With r2SCAN meta-GGA, we obtain for AgSbTl<sub>2</sub> [#38] a formation energy of 0.06 eV atom⁻¹.
Calculations on ordered Cd<sub>0.5</sub>Hg<sub>0.5</sub>GeP<sub>1.5</sub>As<sub>0.5</sub> [#1] with r2SCAN meta-GGA yield a calculated energy band gap of 0.50 eV.
With r2SCAN meta-GGA, we obtain for MgO<sub>8</sub>S<sub>2</sub>Sr [#148] a calculated smallest direct gap of 7.147 eV.
With r2SCAN meta-GGA, we obtain for AlC<sub>2</sub>Fe<sub>6</sub>Sn [#123] (P4/mmm atomic arrangement with 67% mixed pairs) a DOS near E<sub>F</sub> (about ±0.4 eV) of 0.669 states/eV per atom, a spin polarization near E<sub>F</sub> of -46.81 %, a largest local magnetic moment (spin contribution) of 2.030 Bohr magnetons and a ΔE vs. Fm-3m order of -5.278 meV per atom.
Calculations on Ce<sub>2</sub>S<sub>2</sub>Te [#164] with mTASK yield a largest local magnetic moment (spin contribution) of 0.969 Bohr magnetons.
With DFT (PBEsol), we obtain for Cd<sub>5</sub>MgSeTe<sub>5</sub> [#156] an average volume per atom of 33.0 A^3/atom.
With DFT-LDA, we obtain for CGaW<sub>2</sub> [#166] a DOS near E<sub>F</sub> (about ±0.2 eV) of 0.813 states/eV per atom and an average Fermi velocity of 3.624 10⁵ m/s.
With DFT (PBEsol), we obtain for Ge<sub>2</sub>Ir<sub>2</sub>U [#139] ((001)-plane biaxial strain: +1%) (remark: not the ground state) a softest optical mode frequency at q = 0 (negative if unstable) of 89.10 1/cm.
With HSE06 hybrid DFT, we obtain for CuF<sub>4</sub>In [#215] (external pressure of 4 GPa) a calculated smallest direct gap of 0.649 eV.
With rVV10, we obtain for C<sub>14</sub>H<sub>8</sub>S<sub>2</sub> [#14] a B<sub>0</sub> of 14 GPa.
Calculations on NbTe4 [P4/mcc] with PBEsol+DMFT yield a maximum PM-phase persistent d-shell moment of 0.070 Bohr magnetons, a largest unscreened (instantaneous) d-shell local moment of 1.742 Bohr magnetons and a quasi-particle mass in units of the bare band mass of 1.061.
Calculations on AsGeLa<sub>4</sub>Te<sub>2</sub> [#10] ((010)-plane biaxial strain: +1%) with rMS-RPBEl yield a DOS near E<sub>F</sub> (about ±0.2 eV) of 0.338 states/eV per atom.
Calculations on CrN<sub>6</sub>TiZr<sub>4</sub> [#12] with HSE06 hybrid DFT yield a DOS near E<sub>F</sub> (about ±0.4 eV) of 0.213 states/eV per atom, a spin polarization near E<sub>F</sub> of -20.96 % and a largest local magnetic moment (spin contribution) of 2.088 Bohr magnetons.
Calculations on BiSb<sub>3</sub>Te<sub>6</sub> [#15] with r2SCAN meta-GGA (remark: doubtful: it includes the strain energy of another functional's geometry) yield a ΔE vs. Imm2 order of 4.514 meV per atom.
With Hartree-Fock, we obtain for CaSe<sub>2</sub> [#15] an average volume per atom of 29.8 A^3/atom.
Calculations on Co<sub>3</sub>Fe<sub>3</sub>Pd<sub>2</sub> [#99] (external pressure of 9 GPa) with r2SCAN meta-GGA yield a DOS near E<sub>F</sub> (about ±0.2 eV) of 0.447 states/eV per atom, a spin polarization near E<sub>F</sub> of -44.80 % and a largest local magnetic moment (spin contribution) of 3.093 Bohr magnetons.
With r2SCAN meta-GGA, we obtain for Fe<sub>2</sub>Mn<sub>6</sub>Pd [#12] (lattice parameters set to Fe<sub>2</sub>PdNi<sub>6</sub> values) (remark: doubtful) a DOS near E<sub>F</sub> (about ±0.2 eV) of 0.732 states/eV per atom, a spin polarization near E<sub>F</sub> of -11.94 % and a largest local magnetic moment (spin contribution) of 3.279 Bohr magnetons.
With WC, we obtain for B4 MgSe ([11-20] axis strained uniaxially by -0.75%) a hole eff. mass (directional harmonic avg.) of 0.582 m_0, a strain energy per atom of 0.178 meV per atom and a tension-positive uniaxial stress of -0.295 GPa.
Calculations on TiZr5C6 [C2/m] with DFT (PBEsol) yield a DOS near E<sub>F</sub> (about ±0.4 eV) of 0.163 states/eV per atom.
Calculations on CuYS2 [P-4m2] with LAK yield an average volume per atom of 24.2 A^3/atom. When CuYS2 (Pnma) is measured, the volume is 21.06 Å³/atom (diffraction).
With WC, we obtain for Au<sub>3</sub>CsK<sub>2</sub>Sb<sub>2</sub> [#166] a θ<sub>D</sub>^el of 135.5 K.
With rev-vdW-DF2, we obtain for C6H14F2N2O10Sn2 [P-1] (at 3 GPa) a calculated smallest direct gap of 2.556 eV.
With HSE06 hybrid DFT, we obtain for Au8In [I4/mmm] (remark: doubtful: it includes the strain energy of another functional's geometry) a formation energy of -0.07 eV atom⁻¹.
Calculations on Co<sub>4</sub>PdPt<sub>3</sub> [#99] (non-spin-polarized) with HSE06 hybrid DFT yield a calculated energy band gap of 0.00 eV.
Calculations on ordered Hf<sub>0.5</sub>Zr<sub>0.5</sub>SiC<sub>2</sub> [#156] (biaxially strained by +4.5% in the (0001) plane, cell otherwise fixed) with ωB97X yield a calculated energy band gap of 6.31 eV.
Calculations on BaRu3Cu2 [P6/mmm] with r2SCAN meta-GGA yield a B<sub>0</sub> of 143 GPa.
With r2SCAN+rVV10, we obtain for orthorhombic CrO<sub>3</sub>Y (+1.6% strain along the [100] axis, no transverse cell relaxation) (remark: not the ground state) a hole eff. mass (directional harmonic avg.) of 2.728 m_0 and a largest local magnetic moment (spin contribution) of 2.831 Bohr magnetons. When unstrained CrO3Y (orthorhombic perovskite, Pnma) is measured, the ordered moment is 3 μB (for Cr, neutron diffraction).
With r2SCAN meta-GGA, we obtain for AgCu<sub>4</sub>In<sub>3</sub> [#156] an average volume per atom of 17.1 A^3/atom.
Calculations on CSi [#156] ((11-20)-plane biaxial strain: -1%) with GW (G0W0@r2SCAN) yield a calculated energy band gap of 2.69 eV. In experiments on unstrained CSi (phase not stated), the band gap is 2.86 eV (single crystal, 300 K, optical absorption).
With r2SCAN+D3(BJ), we obtain for Nb2W2S7Te [P3m1] an average volume per atom of 19.4 A^3/atom.
Calculations on NaO<sub>7</sub>S<sub>2</sub>Ta [#63] with MACE-MPA-0+D3(BJ) (machine-learned potential) yield a modulus of rigidity (Hill average) of 26.57 GPa, a VRH-averaged elastic modulus E of 64.10 GPa and a ν<sub>H</sub> of 0.206.
Calculations on HfZr3S6Se2 [P3m1] with r2SCAN+rVV10 yield a conduction-band effective mass of 0.74 m_0.